Ba3O6W [P21/c], N-on-O substitution (N_O) (site 1 of 3), N doping level: 4.17% / HSE06 / computed largest energy gap near the Fermi level: 2.632 eV / computed energy gap between occupied and unoccupied states: 2.632 eV / net spin magnetisation per cell: 1 μ_B / largest local magnetic moment (spin contribution): 0.678 μ_B
M'-GdO4Ta / HSE06 / computed largest energy gap near the Fermi level: 5.693 eV / computed energy gap between occupied and unoccupied states: 5.693 eV / largest local magnetic moment (spin contribution): 6.845 μ_B
BrIPb [Pnma], Sb-on-Pb substitution (Sb_Pb), 1/8 substitution / r²SCAN+rVV10 / computed largest energy gap near the Fermi level: 1.513 eV / computed energy gap between occupied and unoccupied states: 0.839 eV
ClISn [Pnma], Br-on-Cl substitution (Br_Cl), 1/8 substitution / HSE06 / computed largest energy gap near the Fermi level: 3.085 eV / computed energy gap between occupied and unoccupied states: 3.085 eV
In5Ga2P6As [R3m] / HSE06 / computed largest energy gap near the Fermi level: 0.954 eV / computed energy gap between occupied and unoccupied states: 0.954 eV
As7Ga6In [R3], C-on-As substitution (C_As) (site 2 of 3), 1/14 substitution / r2SCAN / computed largest energy gap near the Fermi level: 0.853 eV / computed energy gap between occupied and unoccupied states: 0.000 eV
AuCl3Fr [I4/mmm], S-on-Cl substitution (S_Cl) (site 1 of 2), 1/24 substitution / HSE06 (remark: doubtful: the cells may be in different spin or electronic states, so their differences needn't come from the stated change) / computed largest energy gap near the Fermi level: 0.960 eV / computed energy gap between occupied and unoccupied states: 0.960 eV / largest local magnetic moment (spin contribution): 0.473 μ_B
ScGa2AlO6 [C2/c] / SCAN / computed largest energy gap near the Fermi level: 3.857 eV / computed energy gap between occupied and unoccupied states: 3.857 eV
SSeSn [R3m] / GW (G₀W₀@r²SCAN) / computed largest energy gap near the Fermi level: 1.432 eV / computed energy gap between occupied and unoccupied states: 1.432 eV; vs experimental value: SSeSn (alloy, P-3m1): band gap = 1.59 eV (nanostructure, diffuse reflectance)
Hf2Pt2S3Se5, sheet / r²SCAN+D3(BJ)-ATM / computed largest energy gap near the Fermi level: 0.811 eV / computed energy gap between occupied and unoccupied states: 0.811 eV
MgB4 [Pnma] / M06-2X / computed largest energy gap near the Fermi level: 2.454 eV / computed energy gap between occupied and unoccupied states: 2.454 eV
Al2Ga5N7 [Imm2] / GW (G₀W₀@r²SCAN) / computed largest energy gap near the Fermi level: 3.651 eV / computed energy gap between occupied and unoccupied states: 3.651 eV
AlInP2 [I-42d] / HSE06 / computed largest energy gap near the Fermi level: 2.354 eV / computed energy gap between occupied and unoccupied states: 2.354 eV; vs experimental value: In0.5Al0.5P (zincblende random alloy, F-43m): smallest direct gap = 2.6 eV (film, low-temperature optical absorption)
Cd2GeAs4 [Pnma], Al substituting for Ge, 1 in 4 / HSE06 / computed largest energy gap near the Fermi level: 0.652 eV / computed energy gap between occupied and unoccupied states: 0.000 eV
Be2Cl3I [Cm], Cu-on-Be substitution (Cu_Be), 1/12 substitution / HISS / computed largest energy gap near the Fermi level: 4.533 eV / computed energy gap between occupied and unoccupied states: 2.214 eV / net spin magnetisation per cell: 1 μ_B / largest local magnetic moment (spin contribution): 0.627 μ_B
bixbyite In2O3, Sb-on-In substitution (Sb_In) (site 1 of 2), 1/16 substitution / LMBJ / computed largest energy gap near the Fermi level: 2.052 eV / computed energy gap between occupied and unoccupied states: 1.497 eV; vs experimental value: In2O3 (Ia-3): optical gap = 3.75 eV (undoped)